Simulation summary

HSE06 gives columbite-type ZrTi2O6 a calculated Eg^dir of 4.87 eV.

HSE06 predicts that Li2CdSnTe4 (space group I-4) has a calculated Eg^dir of 1.96 eV.

HSE06 predicts that Rb2Tl2PbO6 (space group C2/m) has a calculated Eg^dir of 2.17 eV.

HSE06 gives c-Zr3N4 (space group I-43d) a calculated Eg^dir of 1.56 eV and a calculated band gap in the presence of spin-orbit coupling of 1.53 eV. Measurements on it find a band gap of 1.6 eV (cubic Th3P4 type, direct; spectroscopy combined with theory, soft X-ray spectroscopy).

HSE06 predicts that ordered Ta0.5Nb0.5O2 (space group I41/a) has a calculated Eg^dir of 1.63 eV, a D_calc of 8.03 g/cm^3 and an energy above the convex hull of competing phases of 55 meV/atom.

r2SCANh gives Ca2CuZn2P3 (space group P63/mmc) a calculated Eg^dir of 1.29 eV, a D_calc of 4.07 g/cm^3 and an energy above the convex hull of competing phases of -1 meV/atom.

HSE06 gives Bi16HfO19(SO3)7 (space group P1) a calculated Eg^dir of 3.55 eV, a calculated band gap in the presence of spin-orbit coupling of 2.84 eV, a D_calc of 7.48 g/cm^3 and an energy above the convex hull of competing phases of 101 meV/atom.

HSE06 predicts that DyMg2Cr3S8 (space group R-3m) (remark: 4f levels left out) has a calculated Eg^dir of 2.70 eV.

HSE06 predicts that ordered Cd0.25Zn0.75Se (space group P-43m) has a calculated Eg^dir of 2.10 eV and a calculated band gap in the presence of spin-orbit coupling of 1.96 eV. When Cd0.25Zn0.75Se (alloy, F-43m) is measured, the band gap is 2.46 eV (film, 15 K, photoluminescence).

HSE06 predicts that olivine Mg2GeO4 has a calculated Eg^dir of 5.47 eV. When Mg2GeO4 (spinel, Fd-3m) is measured, the optical gap is 5.1 eV (film, spectroscopic ellipsometry).

HSE06 gives YSbSe3 (space group P21/m) a calculated Eg^dir of 1.82 eV and a calculated band gap in the presence of spin-orbit coupling of 1.32 eV.

HSE06 predicts that CaBiO3 (space group R3) has a calculated Eg^dir of 3.06 eV.

HSE06 predicts that KPt2Se3 (space group P-3m1) has a calculated Eg^dir of 1.88 eV and a calculated band gap in the presence of spin-orbit coupling of 1.62 eV.

HSE06 gives BeZnSi2P4 (space group I-4) a calculated Eg^dir of 1.97 eV.

HSE06 predicts that La2IrO6 (space group P21/c) has a calculated Eg^dir of 2.02 eV and a calculated band gap in the presence of spin-orbit coupling of 1.88 eV.

HSE06 gives La3VO6 (space group Cmc21) a calculated Eg^dir of 2.59 eV.

HSE06 predicts that gamma-Co2SiO4 has a calculated Eg^dir of 3.71 eV, a D_calc of 5.17 g/cm^3 and an energy above the convex hull of competing phases of 39 meV/atom. When it is measured, the density is 5.174 g/cm³ (spinel, from X-ray cell).

HSE06 predicts that Ag2InBO4 (space group I-4) has a calculated Eg^dir of 1.76 eV and a calculated band gap in the presence of spin-orbit coupling of 1.36 eV.

HSE06 predicts that Na4Al3Si3O12(OH) (space group R3c) has a calculated Eg^dir of 5.99 eV.

HSE06 gives Ca3SbBO3 (space group P63/mmc) a calculated Eg^dir of 3.23 eV and a calculated band gap in the presence of spin-orbit coupling of 2.72 eV.

HSE06 predicts that Li2Al2SiO6 (space group Cc) has a calculated Eg^dir of 6.40 eV, a D_calc of 2.73 g/cm^3 and an energy above the convex hull of competing phases of 148 meV/atom.

HSE06 predicts that YAsTe (space group Pnma) has a calculated Eg^dir of 0.59 eV and a calculated band gap in the presence of spin-orbit coupling of 0.52 eV.

r2SCAN predicts that α-Cr2O3 has a calculated Eg^dir of 2.63 eV. When Cr2O3 (corundum, R-3c) is measured, the smallest direct gap is 3.2 eV (film, 300 K, UV-Vis-IR absorption).

HSE06 predicts that perovskite YRuO3 has a calculated Eg^dir of 1.84 eV, a D_calc of 6.96 g/cm^3 and an energy above the convex hull of competing phases of 42 meV/atom. Experiment gives it a band gap of 0.07 eV (temperature dependence of resistivity).

HSE06 predicts that Th2N2Te (space group I4/mmm) has a calculated Eg^dir of 2.34 eV.

HSE06 gives Ba3NbAs3O (space group Pnma) a calculated Eg^dir of 1.65 eV, a calculated band gap in the presence of spin-orbit coupling of 1.58 eV, a D_calc of 4.83 g/cm^3 and an energy above the convex hull of competing phases of -57 meV/atom.

HSE06 gives Sn2SiO6 (space group C2/c) a calculated Eg^dir of 3.89 eV.

HSE06 predicts that Cs2Te3 (space group Cmc21) has a calculated Eg^dir of 1.35 eV, a calculated band gap in the presence of spin-orbit coupling of 1.21 eV, a D_calc of 4.53 g/cm^3 and an energy above the convex hull of competing phases of -24 meV/atom.

HSE06 predicts that CdBeSe2 (space group I-42d) has a calculated Eg^dir of 2.81 eV and a calculated band gap in the presence of spin-orbit coupling of 2.70 eV.

HSE06 predicts that RbCuZrTe3 (space group P21/m) has a calculated Eg^dir of 0.55 eV and a calculated band gap in the presence of spin-orbit coupling of 0.32 eV.

HSE06 predicts that ordered CaZr0.5Ti0.5GeO5 (space group P-1) has a calculated Eg^dir of 5.08 eV and a calculated band gap in the presence of spin-orbit coupling of 4.93 eV.

HSE06+D3 predicts that Sb3PSe6 (space group P21/m) has a calculated Eg^dir of 0.26 eV, a calculated band gap in the presence of spin-orbit coupling of 0.17 eV, a D_calc of 5.64 g/cm^3 and an energy above the convex hull of competing phases of 95 meV/atom.